PET-OMat-S (machine-learned potential) gives Ge₅Se₂Sn₃Te₆ (space group #8) an atomic volume of 29 A^3/atom.
In experiments on unstrained S (Pnnm), the volume is 26.05 Å³/atom (diffraction). PET-OMAD-S+D3(BJ) (machine-learned potential) gives cyclododecasulfur (S) (biaxially strained by +2.4% in the (010) plane) an atomic volume of 23 A^3/atom.
HSE predicts that Li4Ta3NbO12 (space group Im-3m) has an atomic volume of 12 A^3/atom.
r²SCAN predicts that RhPd3 (space group Pmmn) (remark: doubtful: the run may have ended in a false, metastable or unconverged electronic or spin state) has an atomic volume of 15 A^3/atom.
HSE gives Y4SnWS2 (space group P2/m) an atomic volume of 24 A^3/atom.
GGA-PBEsol gives Ta2MoCrN4 (space group P-6m2) an atomic volume of 10 A^3/atom.
r²SCAN gives PbSn₂Te₄Zn (space group #25) (at 1.5 GPa) an atomic volume of 30 A^3/atom.
GGA-PBEsol gives Rh₂ScTe₂Yb (space group #115) (biaxially strained by +0.5% in the (001) plane) an atomic volume of 21 A^3/atom.